Compound & Space group & System & Method & Cell volume per atom [Å^3/atom] & measured \\
\hline
Ti$_{3}$MoRu$_{2}$ & P4/mmm, No. 123 & - & SG4 & 15 & - \\
Si5C3 & Amm2 & at 8 GPa & PBEsol & 12 & - \\
CdHg$_{2}$ZnTe$_{4}$ & P-4m2, No. 115 & +1% biaxial strain in the (110) plane & PBEsol+D3 & 32 & - \\
MgLaYAl & F-43m, No. 216 & - & HISS & 27 & - \\
CsKLuInCl$_{6}$ & R3, No. 146 & - & optB88-vdW & 33 & - \\
RhCu$_{2}$Al & P4/mmm, No. 123 & - & vdW-DF & 14 & - \\
wurtzite InAs & P6$_{3}$mc, No. 186 & - & PBEsol & 28 & InAs (F-43m): volume 27.79 Å³/atom (diffraction) \\
NiCuBi2 & P-3m1 & - & PET-OMat-S (machine-learned potential) & 21 & - \\
Cd4ZnSTe4 & R3m & -1.5% biaxial strain in the (11-20) plane & r2SCAN0 & 31 & - \\
Mg$_{2}$Zn$_{3}$SeTe$_{4}$ & R3m, No. 160 & - & PET-OMAD-S+D3(BJ) (machine-learned potential) & 28 & - \\
HfNb$_{3}$C$_{4}$ & Pm-3m, No. 221 & - & rSCAN & 12 & - \\
Y$_{3}$Ag$_{4}$InS$_{8}$ & C2/m, No. 12 & - & MACE-MPA-0 (machine-learned potential) & 27 & - \\